DFT results

formula  symmetry  system  functional  result  experiment
rhombohedral sodium lithium gold bromide (NaLi3Au4Br8)  R-3m, #166  +2.4% biaxial strain in the (0001) plane, other dimensions held  r2SCANh  theoretical minimum direct energy gap 3.922 eV  -
monoclinic GeMg2O4Sn  Cm, #8  -  r²SCAN  theoretical minimum direct energy gap 2.412 eV  -
orthorhombic F6NO2Sb  Cmmm, #65  at 8 GPa  HSE06+D3  theoretical minimum direct energy gap 6.388 eV; median optical transition energy E_med 14.35 eV  -
rhombohedral calcium nickel fluoride (CaNiF6)  R-3, #148  +3.6% biaxial strain in the (11-20) plane  HSE06  theoretical minimum direct energy gap 4.332 eV; median optical transition energy E_med 6.915 eV; E(ε) − E(0) 4.539 meV/atom; average of the two in-plane principal stresses (tension taken as positive) 1.913 GPa  -
orthorhombic red lead  Pbam, #55  +1% uniaxial strain along [100], other dimensions held  HSEsol+SOC  theoretical minimum direct energy gap 2.542 eV; hole effective mass mh* harmonically averaged over directions 0.722 m_e  -
trigonal As2Bi4Se3  P-3m1, #164  +0.75% uniaxial strain along [1-100]  GAM  theoretical minimum direct energy gap 0.469 eV  -
trigonal GaIn7S4Se4  P3m1, #156  +3% biaxial strain in the (0001) plane, other dimensions held  GW (G0W0@r2SCAN)  theoretical minimum direct energy gap 1.145 eV  -
triclinic gold indium sulfide (Au5InS4)  P-1, #2  on the lattice of Au5BiS4  HSE06  theoretical minimum direct energy gap 0.923 eV  -
monoclinic strontium calcium bromide (Sr2CaBr6)  C2/m, #12  -1.5% uniaxial strain along [001]  HSE06+D3  theoretical minimum direct energy gap 5.454 eV; E(ε) − E(0) 0.751 meV/atom; stress along the uniaxial loading direction (positive for tension) -0.459 GPa  -
rocksaline MgN2W  -  -  r2SCANh  theoretical minimum direct energy gap 2.398 eV  -
monoclinic Cd5MgS3Te3  Cm, #8  -  HSE06  theoretical minimum direct energy gap 1.580 eV  -
trigonal GeO4Si  P-3m1, #164  -  DD-r2SCANH  theoretical minimum direct energy gap 7.259 eV  -
C14H10N4O4  P-1  -  DSH  theoretical minimum direct energy gap 6.749 eV  -
trigonal bismuth selenobromide  P3m1, #156  -  rev-vdW-DF2  theoretical minimum direct energy gap 1.212 eV  BiSeBr (Pnma): smallest direct gap = 1.54 eV (film, room-temperature photoluminescence peak)
AsCl3  R-3  at 1.5 GPa  B1WC  theoretical minimum direct energy gap 4.797 eV  -
rhombohedral hafnium titanium sulfide (Hf3TiS8)  R-3m, #166  -  PBEsol  theoretical minimum direct energy gap 0.373 eV  -
BaAg2GeS3Se  P21  -2% biaxial strain in the (100) plane  HSE06  theoretical minimum direct energy gap 1.613 eV; E(ε) − E(0) 3.592 meV/atom; average of the two in-plane principal stresses (tension taken as positive) -1.164 GPa  -
monoclinic HgMg2Se2Te  Cm, #8  -  QSGW  theoretical minimum direct energy gap 2.756 eV  -
cubic SSr4Te3  Pm-3m, #221  -  PBE0  theoretical minimum direct energy gap 3.453 eV  -
hexagonal N8Pb3Si3  P-6, #174  -  r²SCAN  theoretical minimum direct energy gap 0.363 eV  -
famatinite-type As4GaIn3  -  -1.5% uniaxial strain along [001]  HSE06  theoretical minimum direct energy gap 0.542 eV  unstrained In0.75Ga0.25As (alloy, F-43m): band gap = 0.57 eV (12 K, band-to-band photoluminescence peak)
triclinic zinc mercury sulfide (Zn5HgS6)  P1, #1  on the lattice of Zn5HgSe6  HSE06  theoretical minimum direct energy gap 2.281 eV; median optical transition energy E_med 7.008 eV  -
CsAgS3  C2/c  -  GW (G0W0@PBEsol)  theoretical minimum direct energy gap 2.980 eV  -
perovskite MgGeO3  Pnma  -  AM05  theoretical minimum direct energy gap 3.105 eV  MgGeO3 (Pbca): optical gap = 5.68 eV (polycrystal, 295 K, diffuse reflectance)